First-principles data

Task: estimate the DFT-PBEsol result for hcp Lu.
Answer: ρ(300 K) 38.3 μΩ·cm
In the lab, it shows a resistivity of 58.2 μΩ cm (hcp, 298 K).

Q: What does DFT-PBEsol give for AgAuSn2 (P-3m1)?
A: The ρ(300 K) is 11.1 μΩ·cm.

Q: What does DFT-PBEsol give for Be (P6_3/mmc)?
A: The ρ(300 K) is 3.5 μΩ·cm.
Experimentally, Be (P63/mmc) has a resistivity of 4 μΩ cm (hexagonal).

Q: What does DFT-PBEsol give for rutile IrO2 (under biaxial strain of -2.4% in the (001) plane)?
A: The ρ(300 K) is 7.2 μΩ·cm.
As measured, unstrained IrO2 (P42/mnm) has a resistivity of 30 μΩ cm (295 K).